Simulation summary

Task: estimate the r²SCAN result for tetragonal CsO2 (I4/mmm, tetragonal) ((001) plane strained biaxially by +2%) (remark: without LO-TO splitting).
Answer: top zone-centre optical mode 1208 1/cm
Experiment gives unstrained CsO2 (I4/mmm) a highest zone-centre phonon of 1137 cm⁻¹ (300 K, Raman).

Q: What does PET-OMAD-S (machine-learned potential) give for luzonite-type Ga0.75In0.25As?
A: The K0 is 59 GPa.

Q: What does GGA-PBEsol give for the thorium osmium silicide ThOs2Si2 (I4/mmm, tetragonal) (uniaxial [001] strain of +3%)?
A: The average volume per atom is 17.3 Å3/atom.

Q: What does HSE06@PBE give for In4Al4As7Sb (Pm) (-1% biaxial strain in the (001) plane)?
A: The theoretical smallest direct gap is 0.937 eV.